Simulation summary

Crystal; Space group; Case; Method; Remark; Highest phonon wavenumber at q = 0 (without LO–TO splitting) [1/cm]; experiment
hcp Ag; P63/mmc; -0.5% biaxial strain in the (0001) plane; GFN1-xTB (tight binding); without LO-TO splitting; 161; -
cubic Li3Bi; -; -; GGA-PBEsol; without LO-TO splitting; 323; -
B1 HfN; -; +0.8% axial strain in the [110] direction; GGA-PBEsol; without LO-TO splitting; 506; -
hcp Sc; P6_3/mmc, no. 194; -; PW91; without LO-TO splitting; 226; highest zone-centre phonon = 230.5 cm⁻¹ (inelastic neutron scattering)
B1 BaS; -; ε_biax = -2.4% in the (110) plane; PBE+D3; without LO-TO splitting; 174; unstrained BaS (Fm-3m): highest zone-centre phonon = 150 cm⁻¹ (infrared reflection TO mode)
h-TiAl2; -; -; GGA-PBEsol; without LO-TO splitting; 358; -
TiWCuAl; F-43m, no. 216; -; r²SCAN; without LO-TO splitting; 297; -
In2NP; P-4m2; -; GGA-PBEsol; without LO-TO splitting; 431; -
α-Ti; -; ε_biax = -1.2% in the (0001) plane; spline MEAM (force field); without LO-TO splitting; 217; -
antifluorite Li2S; -; -; GGA-PBEsol; without LO-TO splitting; 386; highest zone-centre phonon = 373 cm⁻¹ (powder, Raman spectroscopy)
ZnO; F-43m; -; GGA-PBEsol; without LO-TO splitting; 384; ZnO (P63mc): highest zone-centre phonon = 552 cm⁻¹ (the silent B1 mode, at 10 K, by inelastic neutron scattering, on a single crystal)
SbAl2P2As; P3m1; -; GGA-PBEsol; without LO-TO splitting; 451; -
rock-salt ScAs; Fm-3m, no. 225; ε_biax = +2.4% in the (001) plane; GGA-PBE; without LO-TO splitting; 240; -
TiNb2CN2; I4/mmm, no. 139; -; PET-MAD-S 1.6 (machine-learned potential); without LO-TO splitting; 691; -
ScGaN2; R-3m, no. 166; -; GGA-PBEsol; without LO-TO splitting; 638; -
TaRuCN; P3m1; -; GGA-PBEsol; without LO-TO splitting; 667; -
zinc-blende BeSe; -; 8 GPa; GGA-PBEsol; without LO-TO splitting; 573; BeSe (F-43m): highest zone-centre phonon = 501 cm⁻¹ (film, Raman scattering)
chalcopyrite GaAlAs2; I-42d; -; GGA-PBEsol; without LO-TO splitting; 358; -
cubic HgF2; -; -; PET-OMAD-S (machine-learned potential); without LO-TO splitting; 230; -
TiHfCN; P4/mmm; -; r²SCAN; without LO-TO splitting; 638; -
delafossite AgInO2; R-3m; +1.2% biaxial strain in the (0001) plane; GGA-PBEsol; without LO-TO splitting; 595; unstrained AgInO2 (3-layer polytype, R-3m): highest zone-centre phonon = 614 cm⁻¹ (powder, Raman)
Al4P3Sb; R3m, no. 160; -; GGA-PBEsol; without LO-TO splitting; 436; -
rock-salt VC; Fm-3m; -; GGA-PBEsol; without LO-TO splitting; 571; -
cubic LaH2; -; -; GGA-PBEsol; without LO-TO splitting; 962; -